Computed values

ordered Cd₀.₅Hg₀.₅S₀.₅Te₀.₅ (space group R3m) by r2SCAN (remark: without LO-TO splitting) → maximum zone-center phonon frequency (no LO-TO splitting) 255 cm^-1
Sc₂InN₃ (space group P4/mmm), uniaxially strained by +4.5% along [001], zero transverse strain by r2SCAN (remark: without LO-TO splitting) → maximum zone-center phonon frequency (no LO-TO splitting) 572 cm^-1
ordered AlAs₀.₇₅Sb₀.₂₅ (space group Pmm2), biaxially strained by -2.4% in the (100) plane by PBE (remark: without LO-TO splitting) → maximum zone-center phonon frequency (no LO-TO splitting) 372 cm^-1
Sr₃SiSe (space group P3m1) by PBE (remark: without LO-TO splitting) → maximum zone-center phonon frequency (no LO-TO splitting) 250 cm^-1
rutile (titanium dioxide), biaxially strained by +1.5% in the (001) plane, cell otherwise fixed by PBE (remark: without LO-TO splitting) → maximum zone-center phonon frequency (no LO-TO splitting) 744 cm^-1 [expt.: unstrained TiO2 (rutile, P42/mnm): highest zone-centre phonon 826 cm⁻¹ (Raman-active B2g mode)]
HfMoTi₂O₈ (space group C222) by PET-OMat-S (machine-learned potential) (remark: without LO-TO splitting) → maximum zone-center phonon frequency (no LO-TO splitting) 776 cm^-1
Nb₂NPO (space group P2/m) by PET-OMAD-S (machine-learned potential) (remark: without LO-TO splitting) → maximum zone-center phonon frequency (no LO-TO splitting) 722 cm^-1
Al2PAs (space group R3m) by r2SCAN (remark: without LO-TO splitting) → maximum zone-center phonon frequency (no LO-TO splitting) 422 cm^-1
In2AlAs2Sb (space group P3m1), -1.6% biaxial strain in the (0001) plane by r2SCAN (remark: without LO-TO splitting) → maximum zone-center phonon frequency (no LO-TO splitting) 352 cm^-1
Ba₂Bi₂Te₅ (space group P3̄m1) by r2SCAN+rVV10 (remark: without LO-TO splitting) → maximum zone-center phonon frequency (no LO-TO splitting) 109 cm^-1
GaS (gallium(II) sulfide), sheet, biaxial strain ε_∥ = +2.4% by PBE (remark: without LO-TO splitting) → maximum zone-center phonon frequency (no LO-TO splitting) 341 cm^-1
ordered AlTe₀.₂₅Se₀.₂₅S₀.₅ (space group Pm) by PET-OMat-S (machine-learned potential) (remark: without LO-TO splitting) → maximum zone-center phonon frequency (no LO-TO splitting) 444 cm^-1
HgTe (mercury telluride) (space group P3₂21), biaxially strained by +2% in the (0001) plane by PBEsol (remark: without LO-TO splitting) → maximum zone-center phonon frequency (no LO-TO splitting) 169 cm^-1 [expt.: HgTe (zinc blende, F-43m): highest zone-centre phonon 116 cm⁻¹ (film, 1.5 K, resonant Raman scattering)]
theta-alumina, biaxially strained by +3% in the (001) plane, cell otherwise fixed by PET-OMAD-S+D3(BJ) (machine-learned potential) (remark: without LO-TO splitting) → maximum zone-center phonon frequency (no LO-TO splitting) 789 cm^-1 [expt.: unstrained Al2O3 (corundum, R-3c): highest zone-centre phonon 751 cm⁻¹ (ceramic, Raman backscattering)]
zinc blende Sn₀.₅Ge₀.₅ by r2SCAN+rVV10 (remark: without LO-TO splitting) → maximum zone-center phonon frequency (no LO-TO splitting) 240 cm^-1
NiCuAl2 (space group R3m) by PET-OMat-S (machine-learned potential) (remark: without LO-TO splitting) → maximum zone-center phonon frequency (no LO-TO splitting) 371 cm^-1
SnWO₅ (space group I4mm) by PBE (remark: without LO-TO splitting) → maximum zone-center phonon frequency (no LO-TO splitting) 990 cm^-1
wurtzite indium nitride (space group P6₃mc), biaxially strained by -1.5% in the (112̄0) plane by GFN1-xTB (tight binding) (remark: without LO-TO splitting) → maximum zone-center phonon frequency (no LO-TO splitting) 440 cm^-1 [expt.: InN (F-43m): highest zone-centre phonon 457 cm⁻¹ (film, Raman scattering)]
zinc blende gallium arsenide (space group F4̄3m) by LDA (remark: without LO-TO splitting) → maximum zone-center phonon frequency (no LO-TO splitting) 274 cm^-1 [expt.: highest zone-centre phonon 267.5 cm⁻¹ (zone-centre TO phonon)]
YHF (space group F4̄3m) by PBE (remark: without LO-TO splitting) → maximum zone-center phonon frequency (no LO-TO splitting) 929 cm^-1
B11 TiAu (space group P4/nmm) by PBEsol (remark: without LO-TO splitting) → maximum zone-center phonon frequency (no LO-TO splitting) 290 cm^-1
Al2Rh (space group P4/mmm), +6.75% shear strain between [100] and [001] by PET-OMat-S (machine-learned potential) (remark: without LO-TO splitting) → maximum zone-center phonon frequency (no LO-TO splitting) 382 cm^-1
TiNbRu2 (space group P4/mmm), -2.25% uniaxial strain along [110] by r2SCAN (remark: without LO-TO splitting) → maximum zone-center phonon frequency (no LO-TO splitting) 306 cm^-1
rock salt lithium bromide (space group Fm3̄m) by PBEsol (remark: without LO-TO splitting) → maximum zone-center phonon frequency (no LO-TO splitting) 181 cm^-1 [expt.: LiBr (Fm-3m): highest zone-centre phonon 171 cm⁻¹ (film, 295 K, far-infrared transmission minimum)]